Computed values

formula, space group, system, functional, remark, highest Γ-point phonon frequency [cm⁻¹], measured
tetragonal Mg2SSe, P-4m2, -, DFT-PBE, without LO-TO splitting, 320, -
cubic NbRu2Ag, Fm-3m, -, DFT (LDA), without LO-TO splitting, 217, -
monoclinic CoAu2Ag, C2/m, -, EAM (force field), without LO-TO splitting, 193, -
tetragonal Ta2Rh, I4/mcm, -, DFT-PBEsol, without LO-TO splitting, 335, -
WS2, -, sheet, DFT-PBE, without LO-TO splitting, 431, -
NiAs-type SnCu, -, -, DFT-PBE, without LO-TO splitting, 220, -
rhombohedral Zr2Si3C5, R3m, -, MACE-MPA-0 (machine-learned potential), without LO-TO splitting, 752, -
rhombohedral MgCdGe2O6, R3, -, PET-MAD-S 1.6 (machine-learned potential), without LO-TO splitting, 706, -
InGaN2, P-4m2, +4.5% uniaxial strain along [001], DFT (LDA), without LO-TO splitting, 633, -
hexagonal Mn6GaSn, P-6m2, -, PET-OMat-S (machine-learned potential), not the ground state; without LO-TO splitting, 282, -
orthorhombic Sn2GeSiO8, Cmm2, -, rigid-ion Morse (force field), without LO-TO splitting, 943, -
Al4SbAs3, Pmm2, -, PBE+D3(BJ), without LO-TO splitting, 378, -
trigonal PbNbAsO6, P312, -, DFT-PBE, without LO-TO splitting, 704, -
tetragonal Al2PAs, P-4m2, at the lattice parameters of Ga2PAs, RPBE, without LO-TO splitting, 384, -
CaSrRu2O6, Imm2, -, SevenNet-0 (machine-learned potential), without LO-TO splitting, 537, -
rhombohedral GeSi3, R3m, +1.5% biaxial strain parallel to (0001), DFT-PBEsol, without LO-TO splitting, 475, "Si0.75Ge0.25 (diamond-type random alloy, Fd-3m): highest zone-centre phonon 502 cm⁻¹ (film, 300 K, Raman scattering)"
monoclinic HfZrGe2Si2, C2, -, MACE-MPA-0 (machine-learned potential), without LO-TO splitting, 267, -
Ti3LaB, Pm-3m, -, MACE-MPA-0 (machine-learned potential), without LO-TO splitting, 420, -
BaSrPt2O6, P-6m2, -, MACE-MPA-0+D3(BJ) (machine-learned potential), without LO-TO splitting, 592, -
MgGeN2, R3m, +2% biaxial strain in the (0001) plane, DFT (LDA), doubtful; without LO-TO splitting, 817, -
TiSnS4, P-3m1, +1.6% biaxial strain in the (0001) plane, DFT (LDA), without LO-TO splitting, 363, -
rhombohedral AuSbAsBr, R3m, -, PET-MAD-S 1.6 (machine-learned potential), without LO-TO splitting, 187, -
cubic BaK3, Fm-3m, -, DFT-PBE, without LO-TO splitting, 81, -
trigonal Ga5Sc3N8, P3m1, -, PET-OMat-S (machine-learned potential), without LO-TO splitting, 676, -